Computed values

With PET-OMat-S (machine-learned potential), we obtain for Ta₃Ge₂Si₄ (No. 5) (+1% [100] uniaxial strain) a volume per atom of 15.4 A^3/atom.
With DFT (PBEsol), we obtain for CrHfCN (No. 156) a formation energy from the elements of -0.54 eV atom⁻¹.
Calculations on ZnCdMg₂O₄ (No. 6) with AM05 yield a volume per atom of 13.0 A^3/atom.
Calculations on h-Al₂Ti (-2% [010] uniaxial strain) with DFT (PBE) yield a lattice parameter along the a axis of 3.948 Å, a lattice constant b of 11.90 Å, a lattice parameter c of 4.029 Å, a density ρ of 3.571 g/cm³, an average nearest-neighbor distance of 2.715 Å and a shortest Al–X distance (X in the first shell) of 2.701 Å. Experiment gives Al2Ti (Cmmm) a = 3.959, b = 12.094, c = 4.032 Å (diffraction, on the paper's own axes). Experiment gives unstrained Al2Ti (I41/amd) a density of 3.512 g/cm³ (X-ray density).
With r2SCAN meta-GGA, we obtain for SnSiGe2O8 (C2/m) (C2/m order with 33% unlike pairs) a density ρ of 6.022 g/cm³, an average nearest-neighbor distance of 1.843 Å, a lattice parameter along the a axis of 12.54 Å, a lattice constant b of 5.830 Å, a lattice parameter c of 8.897 Å and an interaxial angle β in the conventional cell of 134.6 °.
Calculations on Pb2SrZr3O9 (P4/mmm) with DFT (PBE) yield a density ρ of 6.964 g/cm³, an average nearest-neighbor distance of 2.259 Å, a lattice parameter along the a axis of 4.181 Å, a lattice parameter c of 12.55 Å and an average nearest-neighbor distance at the 12-coordinate Pb site of 2.970 Å.
With DFT (PBEsol), we obtain for Zn₅AuAgMg₅ (No. 6) (ε_biax = -1.5% in the (010) plane) a maximum distance from Zn to its first-shell neighbors of 3.076 Å and a lattice strain perpendicular to the (010) planes of 2.114 %.
Calculations on VScS₂Se₂ (No. 156) with r²SCAN+rVV10 yield a magnetic moment of 0.14 μB/atom.
With DFT-LDA, we obtain for AlMo₆Ge (No. 200) a density of electronic states g(E) within roughly 0.2 eV on either side of the Fermi level of 0.499 states/eV per atom.
With HSE06 hybrid DFT, we obtain for Li₂AuAsSe₄ (No. 111) (using the AuLi₂AsS₄ cell parameters) (remark: doubtful: the step to a band edge, which was taken from another method's bands, may not hold here) a calculated VBM–CBM gap of 0.70 eV.
With DFT (PBE), we obtain for Ge₃Si (No. 12) a volume per atom of 23.1 A^3/atom.
Calculations on In₈Te₂Se₃S₃ (No. 6) with PBEsol+D3(BJ) yield a directional harmonic mean hole mass ⟨1/mh*⟩⁻¹ of 0.152 m₀.